DFT results

At the revPBE+D3(BJ) level, AuIn [P4/mmm, #123] (remark: without LO-TO splitting) shows a top zone-centre optical mode of 110 cm^-1.
According to PET-OMAD-S+D3(BJ) (machine-learned potential), wurtzite InSb (biaxial ε∥ = +2.4%, (11-20) plane) (remark: without LO-TO splitting) has a top zone-centre optical mode of 175 cm^-1. Experiment gives unstrained InSb (zinc blende, F-43m) a highest zone-centre phonon of 180 cm⁻¹ (Raman spectroscopy).
According to PBE, BC2N [Pmm2, #25] (biaxial ε∥ = -2.25%, (100) plane) (remark: without LO-TO splitting) has a top zone-centre optical mode of 1286 cm^-1.
At the GFN1-xTB (tight binding) level, SiGe [P21/m] (+1.2% biaxial strain in the (001) plane) (remark: without LO-TO splitting) shows a top zone-centre optical mode of 410 cm^-1. Measurements on Si0.5Ge0.5 (diamond-type random alloy, Fd-3m) find a highest zone-centre phonon of 490 cm⁻¹ (film, 300 K, Raman scattering).
At the r²SCAN level, cubic Cs3AlF6 (uniaxial strain ∥ [111]: +1%) (remark: without LO-TO splitting) shows a top zone-centre optical mode of 564 cm^-1.
According to PET-MAD-S 1.6 (machine-learned potential), ordered Sb0.5P1.5Ga0.5Al0.5 [Imm2, #44] (remark: without LO-TO splitting) has a top zone-centre optical mode of 413 cm^-1.
At the rev-vdW-DF2 level, LiInO2 [P4/mmm, #123] (remark: without LO-TO splitting) shows a top zone-centre optical mode of 654 cm^-1.
According to PBEsol, RuCo2Si6 [P-3m1] (remark: without LO-TO splitting) has a top zone-centre optical mode of 387 cm^-1.
At the PBEsol level, Sr2HfTaO6 [I4/m, #87] (remark: without LO-TO splitting) shows a top zone-centre optical mode of 796 cm^-1.
According to r²SCAN, h-ScN (remark: without LO-TO splitting) has a top zone-centre optical mode of 521 cm^-1. When ScN (Fm-3m) is measured, the highest zone-centre phonon is 340.7 cm⁻¹ (film, spectroscopic ellipsometry).
According to PET-OMat-S (machine-learned potential), TiRuNiPt [P4mm] (remark: without LO-TO splitting) has a top zone-centre optical mode of 244 cm^-1.
At the MACE-MPA-0 (machine-learned potential) level, Ta4TiNbC2N4 [P3m1, #156] (remark: without LO-TO splitting) shows a top zone-centre optical mode of 496 cm^-1.
According to MACE-MPA-0 (machine-learned potential), KZn4SbO3 [P-6m2] (remark: without LO-TO splitting) has a top zone-centre optical mode of 539 cm^-1.
According to PET-OMat-S (machine-learned potential), MoGa2B2 [Imm2, #44] (remark: without LO-TO splitting) has a top zone-centre optical mode of 809 cm^-1.
According to SevenNet-l3i5 (machine-learned potential), CaAg2ZrTe4 [Cmm2] (remark: without LO-TO splitting) has a top zone-centre optical mode of 177 cm^-1.
According to r²SCAN, V3Mo [Fm-3m, #225] (remark: without LO-TO splitting) has a top zone-centre optical mode of 288 cm^-1.
According to PBE, MoIrSi [F-43m, #216] (lattice fixed to that of MoCoSi) (remark: without LO-TO splitting) has a top zone-centre optical mode of 385 cm^-1.
At the SevenNet-l3i5 (machine-learned potential) level, KPbCl3 [Pm-3m, #221] (remark: without LO-TO splitting) shows a top zone-centre optical mode of 127 cm^-1.
At the PBEsol level, LuRh3C [Pm-3m, #221] (remark: without LO-TO splitting) shows a top zone-centre optical mode of 397 cm^-1.
According to MACE-MPA-0 (machine-learned potential), B20 CoSi [P213] (+1% uniaxial strain along [001]) (remark: without LO-TO splitting) has a top zone-centre optical mode of 412 cm^-1. In experiments on unstrained CoSi (B20 cubic, P213), the highest zone-centre phonon is 423.4 cm⁻¹ (single crystal, 40 K, inelastic neutron scattering).
At the r²SCAN level, B1 BaSe (remark: without LO-TO splitting) shows a top zone-centre optical mode of 108 cm^-1. Experimentally, it has a highest zone-centre phonon of 100 cm⁻¹ (infrared reflection TO mode).
At the LDA level, cubic GaP (remark: without LO-TO splitting) shows a top zone-centre optical mode of 368 cm^-1. Experimentally, it has a highest zone-centre phonon of 365 cm⁻¹ (zincblende, quoted experimental phonon frequency).
According to Stillinger-Weber (force field), ordered Cd0.5Hg0.5Se [P-4m2, #115] (lattice fixed to that of CdHgS2) (remark: without LO-TO splitting) has a top zone-centre optical mode of 268 cm^-1.
At the LDA level, B2NP [P-6m2] (remark: without LO-TO splitting) shows a top zone-centre optical mode of 1385 cm^-1.